Calculated properties

Q: What does TASK give for AuNO₂F₆ in P2/m (remark: doubtful)?
A: The hole conductivity effective mass (directional harmonic mean) is 3.618 m_e.

Q: What does DFT-r2SCAN give for Rb in I4/mmm?
A: The ρ is 1.501 g/cm³, the average nearest-neighbor distance is 4.971 Å, the cell parameter along the c axis is 5.645 Å and the min. NN distance for Rb is 4.971 Å.
Experiment gives Rb (cubic, Im-3m) a density of 1.53 g/cm³.

Q: What does PET-OMat-S+D3(BJ) (machine-learned potential) give for GaI₂ in C2/m?
A: The cell volume per atom is 41 Å³ per atom.
As measured, GaI2 (R3c) has a volume of 39.97 Å³/atom (diffraction).

Q: What does CAM-B3LYP+SOC give for Sr₂Ca₂Zn₂P₂BiSb in Cm?
A: The cell volume per atom is 27 Å³ per atom.

Q: What does SevenNet-l3i5 (machine-learned potential) give for HgZn₃S₂Te₂ in P3m1?
A: The Voigt–Reuss–Hill shear modulus is 13.68 GPa, the Hill-averaged Young's modulus is 37.33 GPa, the elastic modulus C11 is 59.68 GPa, the elastic modulus C12 is 36.80 GPa, the elastic modulus C13 is 34.14 GPa and the elastic modulus C33 is 89.08 GPa.

Q: What does DFT-PBEsol give for Zr₄Ag₄Al₃Ga in Imm2 (remark: doubtful: it relaxed to a cell whose proportions differ from the given one's by over 8%)?
A: The ΔH_f is -0.4 eV/atom.

Task: estimate the DFT-r2SCAN result for ordered Ge₀.₅Sn₂.₅C in Pmm2.
Answer: density of states within about 0.2 eV of the Fermi energy 0.223 states/eV per atom

Task: estimate the PET-OMAD-S (machine-learned potential) result for AlMoPt₆ in P4/mmm.
Answer: cell volume per atom 15 Å³ per atom

Task: estimate the DFT-HSE06 result for PtN2 in Pa-3.
Answer: calculated band gap E_g 2.7 eV

Task: estimate the DFT-PBEsol result for Mg3Sn3Zn2O8 in P4mm.
Answer: calculated band gap E_g 0.4 eV

Q: What does AM05 give for Hf₅ZrC in Cm?
A: The density of states within about 0.4 eV of the Fermi energy is 0.866 states/eV per atom.

Q: What does DFT-r2SCAN give for HfPdZn₄ in P4/mmm?
A: The ρ is 9.963 g/cm³, the average nearest-neighbor distance is 2.665 Å, the a is 3.021 Å, the cell parameter along the c axis is 9.977 Å and the ⟨d_NN⟩ (Pd site, 14-fold coordination) is 2.800 Å.

Task: estimate the DFT-PBEsol result for NaBO₂ in I4̄2d.
Answer: cell volume per atom 8 Å³ per atom
When NaBO2 (R-3c) is measured, the volume is 11.08 Å³/atom (diffraction).

Task: estimate the DFT-PBEsol result for CsKAsF6 in P3m1.
Answer: density of states within about 0.2 eV of the Fermi energy 0.489 states/eV per atom, Voigt–Reuss–Hill shear modulus 7.13 GPa, Hill-averaged Young's modulus 17.86 GPa, elastic modulus C11 35.06 GPa, elastic modulus C12 13.64 GPa and elastic modulus C13 7.78 GPa

Task: estimate the v2-sregTM result for LaErIr₂Al in C2.
Answer: net magnetic moment μ 0.6 μB/atom

Task: estimate the DFT-r2SCAN result for Fr₂CsAgF₆ in Fm3̄m (remark: without LO-TO splitting).
Answer: ω_max(Γ) 433 cm-1

Q: What does DFT-PBEsol give for NaAgPtBr₆ in P312?
A: The average electron effective mass is 1.66 m_e.

Q: What does DFT-HSE06 give for InAl3BP5 in R3m?
A: The calculated band gap E_g is 1.0 eV.

Task: estimate the PET-OMat-S (machine-learned potential) result for Ti₃Zn₂Ga in P3̄m1 (remark: doubtful: the cell is unstable against strain in DFT).
Answer: elastic modulus C44 33.02 GPa, Poisson's ratio from the Hill-averaged bulk and shear moduli 0.370, aggregate compressional wave velocity V_P 5.056 km/s, transverse elastic wave velocity in the polycrystal 2.295 km/s and Debye temperature from elastic constants 308.1 K

Q: What does r²SCAN+D3(BJ) give for MgMoN2 in P63/mmc?
A: The ε_s is 15.

Task: estimate the DFT-PBEsol result for Heusler LiPd2Ge in Fm-3m.
Answer: calculated band gap E_g 0.0 eV
Measurements on it find a band gap of 0 eV (a metal, no gap).

Task: estimate the mBEEF result for Sc₂Ag₃ in I4/mmm.
Answer: density of states within about 0.2 eV of the Fermi energy 0.595 states/eV per atom

Q: What does DFT-PBEsol give for HfLiZn in P6̄m2?
A: The B_0 is 75 GPa.

Task: estimate the DFT-r2SCAN result for Ta3Ru in Cmcm.
Answer: ΔH_f -0.3 eV/atom